With DFT (PBEsol), we obtain for Cs2KLa3S6 (space group C2/m) a G_VRH of 21.64 GPa, an E_VRH of 55.10 GPa, a highest Gamma-point phonon wavenumber of the calculated cell of 243.4 cm⁻¹, an enthalpy of mixing ΔH_mix from the R-3m end members KLaS2 and CsLaS2 of 12.80 meV per atom, a Poisson's ratio (Hill) of 0.273 and a v_L (polycrystal) of 4.099 km/s.
Calculations on zircon-type lutetium orthophosphate (space group I41/amd) (under an applied pressure of 6 GPa) with DFT (PBEsol) yield a G_VRH of 75.54 GPa, an E_VRH of 200.0 GPa, a second-order elastic constant C11 of 357.3 GPa, a second-order elastic constant C12 of 50.12 GPa and a second-order elastic constant C13 of 123.6 GPa. Measurements on LuPO4 (I41/amd) at ambient pressure find a shear modulus of 73.3 GPa (Hill average of elastic constants measured by Brillouin scattering), a Young's modulus of 192.1 GPa (Hill average of elastic constants measured by Brillouin scattering), a C11 of 320 GPa (Brillouin scattering), a C12 of 36 GPa (Brillouin scattering) and a C13 of 115 GPa (Brillouin scattering).
Calculations on body-centered cubic barium metal (under an applied pressure of 1.5 GPa) with PET-OMAD-S (machine-learned potential) yield a G_VRH of 1.53 GPa, an E_VRH of 4.43 GPa, a second-order elastic constant C11 of 13.63 GPa, a second-order elastic constant C12 of 13.21 GPa, a second-order elastic constant C44 of 4.16 GPa and a Poisson's ratio (Hill) of 0.445. Experimentally, Ba (A2, Im-3m) at ambient pressure has a Poisson's ratio of 0.28 (298 K). Experimentally, Ba (Im-3m) at ambient pressure has a shear modulus of 5 GPa, a C11 of 12.6 GPa (single crystal), a C12 of 8 GPa (single crystal) and a C44 of 9.5 GPa (single crystal). Experimentally, Ba (bcc, Im-3m) at ambient pressure has a Young's modulus of 12.7 GPa.
With PET-OMAD-S (machine-learned potential), we obtain for Na4HI3 (space group Pm-3m) a G_VRH of 9.91 GPa, an E_VRH of 24.90 GPa, a highest Gamma-point phonon wavenumber of the calculated cell of 249.5 cm⁻¹, a Poisson's ratio (Hill) of 0.256, a v_L (polycrystal) of 3.051 km/s and a transverse sound velocity v_t of the polycrystalline aggregate of 1.746 km/s.
With DFT (PBEsol), we obtain for AlBP2 (space group R3m) a G_VRH of 72.20 GPa, an E_VRH of 177.2 GPa, a second-order elastic constant C11 of 198.2 GPa, a second-order elastic constant C12 of 48.22 GPa and a second-order elastic constant C13 of 52.89 GPa.
Calculations on LiMgPdCd (space group F-43m) with PET-OMAD-S (machine-learned potential) yield a G_VRH of 24.60 GPa, an E_VRH of 66.23 GPa, a second-order elastic constant C11 of 83.05 GPa, a second-order elastic constant C12 of 66.23 GPa, a second-order elastic constant C44 of 48.56 GPa and a Poisson's ratio (Hill) of 0.346.
Calculations on B2 NiAl (space group Pm-3m) (at 2.5 GPa) with PET-OMAD-S (machine-learned potential) yield a G_VRH of 65.26 GPa, an E_VRH of 173.2 GPa, a second-order elastic constant C11 of 201.2 GPa, a second-order elastic constant C12 of 149.9 GPa, a second-order elastic constant C44 of 119.7 GPa and a Poisson's ratio (Hill) of 0.327. When NiAl (Pm-3m) at ambient pressure is measured, the C11 is 211.5 GPa (single crystal) and the C44 is 112.1 GPa (single crystal). When NiAl (B2, Pm-3m) at ambient pressure is measured, the C12 is 143 GPa (single crystal, 298 K). When NiAl (Pm-3m) at ambient pressure is measured, the shear modulus is 76 GPa, the Young's modulus is 188 GPa and the Poisson's ratio is 0.313 (298 K).
With PET-OMat-S (machine-learned potential), we obtain for In2GaAsSb2 (space group I-4m2) a G_VRH of 22.08 GPa, an E_VRH of 56.34 GPa, a second-order elastic constant C11 of 76.05 GPa, a second-order elastic constant C12 of 17.74 GPa, a second-order elastic constant C13 of 32.16 GPa and a second-order elastic constant C33 of 60.94 GPa.
Calculations on RbScS2 (space group R-3m) with PET-OMAD-S (machine-learned potential) yield a G_VRH of 31.89 GPa, an E_VRH of 79.23 GPa, a second-order elastic constant C11 of 93.27 GPa, a second-order elastic constant C12 of 26.32 GPa, a second-order elastic constant C13 of 29.90 GPa and a second-order elastic constant C33 of 103.4 GPa.
Calculations on NaCl-type potassium iodide (under an applied pressure of 3 GPa) with PET-OMAD-S (machine-learned potential) yield a G_VRH of 7.53 GPa, an E_VRH of 20.63 GPa, a second-order elastic constant C11 of 65.00 GPa, a second-order elastic constant C12 of 7.31 GPa, a second-order elastic constant C44 of 1.59 GPa and a Poisson's ratio (Hill) of 0.370. When KI (Fm-3m) at ambient pressure is measured, the Young's modulus is 15 GPa (polycrystal, 298 K), the C44 is 3.7 GPa (295 K) and the Poisson's ratio is 0.3. When KI (NaCl type, Fm-3m) at ambient pressure is measured, the C11 is 27 GPa (single crystal). When KI (cubic, Fm-3m) at ambient pressure is measured, the shear modulus is 6.2 GPa. When KI (rocksalt, Fm-3m) at ambient pressure is measured, the C12 is 4.3 GPa.
With PET-OMAD-S (machine-learned potential), we obtain for Hf2Ni2SnGe (space group P-4m2) a G_VRH of 73.23 GPa, an E_VRH of 186.7 GPa, a highest Gamma-point phonon wavenumber of the calculated cell of 251.0 cm⁻¹, an enthalpy of mixing ΔH_mix from the F-43m end members HfNiSn and HfNiGe of 23.27 meV per atom, a Poisson's ratio (Hill) of 0.275 and a v_L (polycrystal) of 4.707 km/s.
Calculations on HfTaNb2N4 (space group P4mm) with PET-OMat-S (machine-learned potential) yield a G_VRH of 107.7 GPa, an E_VRH of 287.2 GPa, a second-order elastic constant C11 of 471.3 GPa, a second-order elastic constant C12 of 283.7 GPa, a second-order elastic constant C13 of 160.2 GPa and a second-order elastic constant C33 of 455.7 GPa.
With PET-OMAD-S (machine-learned potential), we obtain for Mg4NiAg3Sb4 (space group P-43m) a G_VRH of 24.94 GPa, an E_VRH of 66.60 GPa, a highest Gamma-point phonon wavenumber of the calculated cell of 219.4 cm⁻¹, an enthalpy of mixing ΔH_mix from the F-43m end members MgNiSb and MgAgSb of -0.700 meV per atom, a Poisson's ratio (Hill) of 0.335 and a v_L (polycrystal) of 4.010 km/s.
Calculations on cubic gallium antimonide (+2% uniaxial deformation along [001]) with DFT (PBEsol) yield a G_VRH of 30.51 GPa, an E_VRH of 75.94 GPa, an E(ε) − E(0) of 1.852 meV per atom, a Poisson's ratio (Hill) of 0.245, a v_L (polycrystal) of 4.038 km/s and a transverse sound velocity v_t of the polycrystalline aggregate of 2.348 km/s. Measurements on unstrained GaSb (F-43m) find a shear modulus of 34.2 GPa (isotropic average of measured elastic constants), a longitudinal speed of sound of 4.3 km/s and a transverse speed of sound of 2.52 km/s. Measurements on unstrained GaSb (cubic, F-43m) find a Young's modulus of 76 GPa (298 K). Measurements on unstrained GaSb (sphalerite, F-43m) find a Poisson's ratio of 0.3.
Calculations on inverse perovskite Ba3PbO (space group Pm-3m) with DFT (PBEsol) yield a G_VRH of 26.65 GPa, an E_VRH of 65.35 GPa, a second-order elastic constant C11 of 73.13 GPa, a second-order elastic constant C12 of 23.11 GPa, a second-order elastic constant C44 of 27.80 GPa and a Poisson's ratio (Hill) of 0.226.
Calculations on SrRh2P2 (space group I4/mmm) with PET-OMAD-S (machine-learned potential) yield a G_VRH of 36.64 GPa, an E_VRH of 95.66 GPa, a second-order elastic constant C11 of 181.5 GPa, a second-order elastic constant C12 of 83.26 GPa, a second-order elastic constant C13 of 49.50 GPa and a second-order elastic constant C33 of 83.94 GPa.
With DFT (PBE), we obtain for ordered PbTe0.75Se0.25 (space group Pm-3m) a G_VRH of 24.36 GPa, an E_VRH of 60.86 GPa, a Poisson's ratio (Hill) of 0.249, a v_L (polycrystal) of 3.046 km/s, a transverse sound velocity v_t of the polycrystalline aggregate of 1.761 km/s and a Debye temperature from elastic constants of 179.5 K.
With PET-OMAD-S (machine-learned potential), we obtain for AgInTe2 (space group I-42d) a G_VRH of 16.06 GPa, an E_VRH of 42.51 GPa, a second-order elastic constant C11 of 53.20 GPa, a second-order elastic constant C12 of 33.62 GPa, a second-order elastic constant C13 of 33.41 GPa and a second-order elastic constant C33 of 53.67 GPa.
Calculations on ScY2GaN4 (space group R-3m) with DFT (PBEsol) yield a G_VRH of 86.77 GPa, an E_VRH of 225.5 GPa, a second-order elastic constant C11 of 334.2 GPa, a second-order elastic constant C12 of 132.8 GPa and a second-order elastic constant C13 of 97.80 GPa.
Calculations on cubic scandium mononitride with DFT (PBEsol) yield a G_VRH of 165.5 GPa, an E_VRH of 394.4 GPa, a second-order elastic constant C11 of 426.3 GPa, a second-order elastic constant C12 of 106.3 GPa, a second-order elastic constant C44 of 169.3 GPa and a highest Gamma-point phonon wavenumber of the calculated cell of 534.6 cm⁻¹.
With DFT (PBE), we obtain for rock-salt lead(II) selenide (space group Fm-3m) a G_VRH of 27.46 GPa, an E_VRH of 68.96 GPa, a second-order elastic constant C11 of 116.5 GPa, a second-order elastic constant C12 of 12.35 GPa and a second-order elastic constant C44 of 17.36 GPa. When it is measured, the shear modulus is 25.4 GPa, the Young's modulus is 65.2 GPa (rock salt, ultrasonic sound velocity), the C11 is 124 GPa (300 K), the C12 is 19.3 GPa (300 K) and the C44 is 16 GPa (cubic).
With PET-OMAD-S (machine-learned potential), we obtain for tetragonal potassium hydrogen difluoride (under an applied pressure of 4 GPa) a G_VRH of 18.20 GPa, an E_VRH of 48.64 GPa, a second-order elastic constant C11 of 77.58 GPa, a second-order elastic constant C12 of 45.12 GPa, a second-order elastic constant C13 of 34.24 GPa and a second-order elastic constant C33 of 66.49 GPa.
With DFT (PBEsol), we obtain for ordered Ga0.5Al0.5P (space group P3m1) (-1% uniaxial deformation along [0001]) a G_VRH of 47.60 GPa, an E_VRH of 121.0 GPa, a second-order elastic constant C11 of 157.0 GPa, a second-order elastic constant C12 of 59.22 GPa and a second-order elastic constant C13 of 43.98 GPa.
With DFT (PBEsol), we obtain for NaSnP (space group P63mc) a G_VRH of 20.39 GPa, an E_VRH of 50.83 GPa, a second-order elastic constant C11 of 82.87 GPa, a second-order elastic constant C12 of 20.55 GPa and a second-order elastic constant C13 of 16.12 GPa.